First-principles data

1. CsFeSiO4 [F-43m]: r2SCAN volume per atom 19 Å^3/atom
2. Cs5PtAu3 [Aea2, no. 41]: r2SCAN volume per atom 42 Å^3/atom
3. elpasolite Rb2NaGaF6: r2SCAN volume per atom 15 Å^3/atom
4. Li2CeF6 [P-31m, no. 162]: r2SCAN volume per atom 12 Å^3/atom
5. TlPbLaSe6 [I4cm, no. 108]: r2SCAN volume per atom 29 Å^3/atom
6. Cs3Ni2F10 [Pmmm, no. 47]: r2SCAN+U volume per atom 23 Å^3/atom
7. Ra2CmNbO6 [Fm-3m]: r2SCAN volume per atom 16 Å^3/atom
8. YCo2Ni [R-3m]: r2SCAN volume per atom 14 Å^3/atom
9. double perovskite Sr2NiIrO6 [P2_1/c, no. 14]: r2SCAN volume per atom 12 Å^3/atom
10. Sc3Ni2CuAl3 [P-6]: r2SCAN volume per atom 16 Å^3/atom
11. Ca2MnPdSi [Cmcm, no. 63]: r2SCAN volume per atom 22 Å^3/atom
12. Sr3CoMnO7 [I4mm, no. 107]: r2SCAN volume per atom 12 Å^3/atom
13. La2InGa2 [Immm]: r2SCAN volume per atom 26 Å^3/atom
14. TlCuTe [P4/nmm, no. 129]: r2SCAN volume per atom 27 Å^3/atom
15. La2NH3 [P-3m1, no. 164]: HSEsol volume per atom 13 Å^3/atom
16. Mo4CrB14 [R-3m, no. 166], no spin: PBE volume per atom 8 Å^3/atom
17. LiCl [P4_2/mnm, no. 136]: r2SCAN volume per atom 21 Å^3/atom [experimental value: LiCl (Fm-3m): volume = 17.00 Å³/atom (diffraction)]
18. K2MnVO4 [Pc, no. 7]: r2SCAN+U volume per atom 16 Å^3/atom
19. Zn2CoO3 [Cmc2_1, no. 36]: r2SCAN volume per atom 12 Å^3/atom
20. Mn2ZrSe4 [Cmmm]: r2SCAN volume per atom 23 Å^3/atom
21. Ni3P4 [P2_1/c, no. 14]: PBE volume per atom 14 Å^3/atom
22. Sr3BiO3I3 [P2_1/m, no. 11]: r2SCAN+rVV10 volume per atom 29 Å^3/atom
23. TlCuTiSe3 [Cmcm, no. 63]: HSE06 volume per atom 23 Å^3/atom
24. Rb2PdBr4 [P4/mmm, no. 123]: r2SCAN+rVV10 volume per atom 36 Å^3/atom
25. BaCaCl4 [P2_12_12_1, no. 19]: r2SCAN+rVV10 volume per atom 28 Å^3/atom
26. B5PS4 [P3m1, no. 156]: HSE06 volume per atom 15 Å^3/atom
27. AlB2-type VB2, no spin: r2SCAN volume per atom 8 Å^3/atom [experimental value: VB2 (P6/mmm): volume = 7.82 Å³/atom (diffraction)]
28. KMoF4 [P2_1/c, no. 14]: r2SCAN+U volume per atom 16 Å^3/atom
29. PbLuAuSe3 [Cmc21]: rev-vdW-DF2 volume per atom 26 Å^3/atom
30. LiBeN [P6_3/mmc, no. 194]: PBE volume per atom 8 Å^3/atom [experimental value: LiBeN (P21/c): volume = 8.58 Å³/atom (diffraction)]
31. Ni4PdPt [C2/m, no. 12]: PBEsol volume per atom 12 Å^3/atom
32. Cs2Ca2BrCl5 [Amm2]: r2SCAN+rVV10 volume per atom 31 Å^3/atom